First-principles data

Compound  Symmetry  Case  Method  Remark  Result  observed
TaWS2Se2  P-6m2  uniaxially strained by -0.8% along [11-20]  PBE+D3(BJ)  -  cell parameter a 3.283 Å; length of lattice vector c 12.42 Å; crystallographic density Dx 8.447 g cm⁻³; average nearest-neighbor distance ⟨dNN⟩ 2.498 Å; minimum first-shell distance around S 2.432 Å; longest S–X distance (X = first-shell neighbor) 2.439 Å  -
Sn2SeTe  P4/mmm  at p = 1.5 GPa  r2SCAN  -  cell parameter a 4.347 Å; length of lattice vector c 6.148 Å; crystallographic density Dx 6.345 g cm⁻³; average nearest-neighbor distance ⟨dNN⟩ 3.074 Å; average Sn-site bond length (6 nearest neighbors) 3.074 Å  -
HfZrTa2O8  Pm  uniaxially strained by -4.5% along [100]  r2SCAN  -  cell parameter a 5.152 Å; unit cell dimension b 3.341 Å; length of lattice vector c 7.832 Å; crystallographic density Dx 9.662 g cm⁻³; average nearest-neighbor distance ⟨dNN⟩ 2.057 Å; minimum first-shell distance around Hf 2.043 Å  -
Al13Os4  C2/m  uniaxially strained by -0.75% along [100]  PBE  -  cell parameter a 17.58 Å; unit cell dimension b 4.250 Å; length of lattice vector c 7.820 Å; crystallographic density Dx 7.011 g cm⁻³; average nearest-neighbor distance ⟨dNN⟩ 2.557 Å; minimum first-shell distance around Al 2.466 Å  -
Mo5B2Si  I4/mcm  -  r2SCAN  -  cell parameter a 6.027 Å; length of lattice vector c 11.11 Å; crystallographic density Dx 8.715 g cm⁻³; average nearest-neighbor distance ⟨dNN⟩ 2.293 Å; minimum first-shell distance around Si 2.566 Å; longest Si–X distance (X = first-shell neighbor) 2.777 Å  a = 6.001, c = 11.022 Å (powder X-ray diffraction), density 8.8 g/cm³ (T2, tetragonal D8)
LiGeNbO5  Pnma  -0.5% uniaxial strain along [100]  PBE  -  cell parameter a 7.820 Å; unit cell dimension b 6.775 Å; length of lattice vector c 7.620 Å; crystallographic density Dx 4.154 g cm⁻³; average nearest-neighbor distance ⟨dNN⟩ 1.811 Å; minimum first-shell distance around O 1.760 Å  LiGeNbO5 (Pnma): a = 7.738, b = 6.706, c = 7.512 Å (diffraction, on the paper's own axes)
gray elemental selenium  -  ε_biax = +1% in the (0001) plane  r²SCAN+D3(BJ)  doubtful  cell parameter a 4.368 Å  unstrained Se (γ, hexagonal, P3121): a = 4.36 Å
PrVSb3  Pbcm  -  PBE  -  cell parameter a 13.32 Å; unit cell dimension b 6.298 Å; length of lattice vector c 6.071 Å  -
BaNi2PAs  P4mm  -  PBE  -  cell parameter a 3.966 Å; length of lattice vector c 6.190 Å; crystallographic density Dx 6.152 g cm⁻³; average nearest-neighbor distance ⟨dNN⟩ 2.521 Å; minimum first-shell distance around Ba 3.331 Å; longest Ba–X distance (X = first-shell neighbor) 3.966 Å  -
MgSnO2  P4/nmm  -  r²SCAN+rVV10  -  cell parameter a 3.901 Å; length of lattice vector c 8.931 Å; crystallographic density Dx 4.277 g cm⁻³; average nearest-neighbor distance ⟨dNN⟩ 2.103 Å  -
YInAlN3  P4mm  at p = 12 GPa  PBEsol  -  cell parameter a 3.226 Å; length of lattice vector c 13.12 Å; crystallographic density Dx 6.633 g cm⁻³; average nearest-neighbor distance ⟨dNN⟩ 2.110 Å; minimum first-shell distance around N 2.007 Å; longest N–X distance (X = first-shell neighbor) 2.531 Å  -
ZrMo2ReS8  P3m1  ε_biax = -2.4% in the (0001) plane  PBE+D3(BJ)  -  cell parameter a 3.184 Å; length of lattice vector c 23.89 Å; crystallographic density Dx 5.747 g cm⁻³; average nearest-neighbor distance ⟨dNN⟩ 2.423 Å; minimum first-shell distance around Mo 2.406 Å; longest Mo–X distance (X = first-shell neighbor) 2.409 Å  -